{"formula": "molybdenum(IV) sulfide (MoS2)", "case": "2D form, on the lattice of MoSe2", "xc": "HSE06 hybrid DFT", "calculated E_gap [eV]": 1.42}
{"formula": "TiSnF8", "case": "2D form, +2% biaxial strain in its plane", "xc": "HSEsol", "calculated minimum direct energy gap [eV]": 6.015}
{"formula": "Sr4Bi3", "sg": "I-43d", "case": "+2.4% uniaxial strain along [111], other dimensions held", "xc": "DFT (PBEsol)", "mean distance to the closest neighbouring atom [Å]": 3.382, "minimum first-shell distance around Sr [Å]": 3.381, "maximum first-shell bond length around strontium [Å]": 3.884}
{"formula": "YLuAl2O6", "sg": "P-3m1", "xc": "DFT (PBE)", "a [Å]": 3.430, "lattice constant c [Å]": 11.48, "crystal density [g/cm³]": 5.873, "mean distance to the closest neighbouring atom [Å]": 1.941}
{"formula": "HfVSi4", "sg": "Amm2", "case": "+4.5% shear strain between [100] and [010]", "xc": "DFT (PBEsol)", "density of states within about 0.2 eV of the Fermi energy [states/eV per atom]": 0.561, "ΔE vs. the undeformed cell [meV per atom]": 10.16, "tangential stress [GPa]": 5.087}
{"formula": "MgZn2O3", "sg": "P3m1", "case": "P3m1 order with 17% unlike pairs", "xc": "DFT (PBE)", "formation energy per atom [eV/atom]": -1.82}
{"formula": "GaInAlN3", "sg": "Imm2", "xc": "DFT (PBEsol)", "V/N [Å³ per atom]": 10.2}
{"formula": "CsCl-type CsI", "sg": "Pm-3m", "case": "at 4 GPa", "xc": "GW (G₀W₀@PBE)", "calculated minimum direct energy gap [eV]": 5.534, "measured": "CsI (Pm-3m) at ambient pressure: band gap 6.2 eV"}
{"formula": "NbMo2WSe8", "sg": "Pmm2", "case": "+1.5% biaxial strain in the (010) plane", "xc": "optB88-vdW", "density of states within about 0.4 eV of the Fermi energy [states/eV per atom]": 0.334}
{"formula": "CoPd2Ni3", "sg": "C2", "case": "-2% uniaxial strain along [001]", "xc": "DFT (PBEsol)", "density of states within about 0.2 eV of the Fermi energy [states/eV per atom]": 1.395, "spin polarisation in the vicinity of the Fermi level [%]": -77.52, "maximum local spin moment [μB]": 1.909, "ΔE vs. the undeformed cell [meV per atom]": 2.733, "uniaxial stress (+ tensile, − compressive) [GPa]": -3.501}
{"formula": "Ga5AlP6", "sg": "P3m1", "xc": "TASK", "calculated minimum direct energy gap [eV]": 2.442}
{"formula": "SrAg2Al2", "sg": "I4/mmm", "xc": "PET-OMAD-S (machine-learned potential)", "formation energy per atom [eV/atom]": -0.25}
{"formula": "C15 CaAl2", "sg": "Fd-3m", "case": "at 0.5 GPa", "xc": "DFT (PBEsol)", "V/N [Å³ per atom]": 20.7, "measured": "CaAl2 (Fd-3m) at ambient pressure: volume 21.49 Å³/atom (diffraction)"}
{"formula": "Ti2Ni2In", "sg": "P42/mnm", "xc": "DFT (PBE)", "formation energy per atom [eV/atom]": -0.41}
{"formula": "AgLi", "sg": "Pm-3m", "case": "on the lattice of AgMg", "xc": "DFT (PBE)", "mean distance to the closest neighbouring atom [Å]": 2.886, "mean bond length between the Li site and its 8 nearest neighbours [Å]": 2.886}
{"formula": "RbCuMnS2", "sg": "I-4m2", "case": "-3% biaxial strain in the (001) plane", "xc": "CHGNet 0.3.0 (machine-learned potential)", "V/N [Å³ per atom]": 21.4}